Simulation summary

In the lab, OsSi (P213) shows a band gap of 0.34 eV (cubic FeSi type, 300 K). Within r²SCAN, B20 osmium monosilicide is found to have a calculated widest gap near the Fermi level of 0.621 eV and a calculated gap between filled and empty levels of 0.621 eV.
The (11-20) surface of hcp Hf (P63/mmc) (8.0 Å film) was studied in GGA-PBE, where its surface energy equals 1.9 J/m2.
a MoWSi₄(110) slab (Cmme, #67) (5.9 Å film) was studied in rev-vdW-DF2 (remark: doubtful: it includes the strain energy of another functional's geometry), where its surface energy equals 2.6 J/m2.
Experimentally, CuInS2 (I-42d) has a = 5.528, c = 11.08 Å (chalcopyrite, 298 K). roquesite (copper indium disulfide) was studied in GGA-PBE, where its lattice constant a equals 5.575 Å and its lattice constant c equals 11.21 Å.
Within WC, MgCdZn2O4 (I-42m) is found to have a calculated band gap of 0.9 eV.
A neutral vacant In site in AlInCdO₄ (R3m, #160) (28-atom cell) was studied in GGA-PBE, where its net spin moment of the cell equals 3 μB and its largest spin moment on one atom equals 0.410 μB.
A neutral vacant Tl site in Tl₃SbS₃ (R3m, #160) (28-atom cell, from the pure elements) was studied in r²SCAN+SOC (remark: doubtful: it includes the strain energy of another functional's geometry), where its formation energy equals 1.7 eV.
A sheet of ReMoS₂Te₂ (Cm, #8) (2 layers) was studied in optB86b-vdW, where its calculated band gap equals 0.0 eV.
Within optB88-vdW, InGaTe2 (R-3m) is found to have a density of states within about 0.4 eV of the Fermi level of 0.416 states/eV per atom.
Within GGA-PBEsol, cobalt ferrite (Fd3̄m, #227) is found to have a volume of 9 Å³/atom.
Within GGA-PBEsol, the (0001) surface of Ba3GaN3 (P63/m) (14.2 Å film) is found to have a surface energy of 0.4 J/m2.
Within GGA-PBE, a Pt₂GeSi(010) slab (P2₁/m, #11) (3.7 Å film) is found to have a calculated band gap of 0.0 eV.
Within GGA-PBEsol, Al₂GaInO₆ (P3̄m1, #164) is found to have a calculated band gap of 2.7 eV.
Within r²SCAN+D3(BJ), Pt₂SnS₂Se₄ (C2, #5) is found to have a mean spacing of the layers of 5.876 Å.
Within GGA-PBE, substitutional Ge on the Si site (next to 2 Ni, 1 Pd and 4 Pt) in Ni₃Pd₂Pt₃Si₄ (Pm, #6) (1 in 8) is found to have a substitution energy of 0.8 eV.
Within GGA-PBEsol, a neutral vacant N site in zinc silicon nitride (R3̄m, #166) (28-atom cell) is found to have a calculated widest gap near the Fermi level of 2.042 eV and a calculated gap between filled and empty levels of 0.000 eV.
Within AM05, a neutral vacant Ru site in 6H-Ru₂CaBa₃O₉ (30-atom cell) (remark: doubtful: the moment doesn't fit the electron count, so bands are partly filled on this k-mesh) is found to have a net spin moment of the cell of 4.124 μB and a largest spin moment on one atom of 0.909 μB.
a niobium(IV) sulfide(001) slab (P4₂/mnm, #136) (4.9 Å film) was studied in GGA-PBEsol, where its surface energy equals 1.1 J/m2.
Within PBE+D3, a BiSrBa(100) slab (Imm2, #44) (5.1 Å film) (remark: doubtful: it includes the strain energy of another functional's geometry) is found to have a surface energy of 0.6 J/m2.
Ti₂CaSrO₆ (I4̄2m, #121) was studied in GGA-PBE, where its volume equals 12 Å³/atom.
Within r²SCAN+D3(BJ)-ATM, an Al₆ThLu(112̄0) slab (P6̄m2, #187) (12.6 Å film) is found to have a surface energy of 1.6 J/m2.
a MoNbCN(112̄0) slab (P3m1, #156) (4.4 Å film) was studied in r²SCAN (remark: doubtful: it includes the strain energy of another functional's geometry), where its surface energy equals 2.7 J/m2.
Within revPBE+D3(BJ), Hg₂CdTe₃ (Imm2, #44) is found to have a volume of 35 Å³/atom.
In experiments on LaAlO3 (R-3c), the volume is 11.05 Å³/atom (diffraction). Within MACE-MPA-0+D3(BJ) (machine-learned potential), rhombohedral perovskite lanthanum aluminium oxide is found to have a volume of 11 Å³/atom.